Computed values

Q: What does r2SCAN+rVV10 give for orthorhombic KCd2Cl5 in Cmcm?
A: The effective electron mass in the a direction is 0.42 m0, the electron effective mass me* along the c direction is 0.43 m0 and the electron mass parallel to the b-axis is 0.59 m0.

Experimentally, ZnS (P63mc) has an electron mass of 0.28 m_e (experimental value quoted from Madelung's 1992 compilation).
Task: estimate the r2SCAN result for wurtzite ZnS in P63mc.
Answer: in-plane electron effective mass m*ab 0.22 m0 and electron effective mass me* along the c direction 0.19 m0

Q: What does r2SCAN give for SrVSbO6 in P-31c?
A: The in-plane electron effective mass m*ab is 0.94 m0 and the electron effective mass me* along the c direction is 13 m0.

Q: What does r2SCAN give for rhombohedral Eu2(SO4)3 in R-3c?
A: The in-plane electron effective mass m*ab is 15 m0 and the electron effective mass me* along the c direction is 21 m0.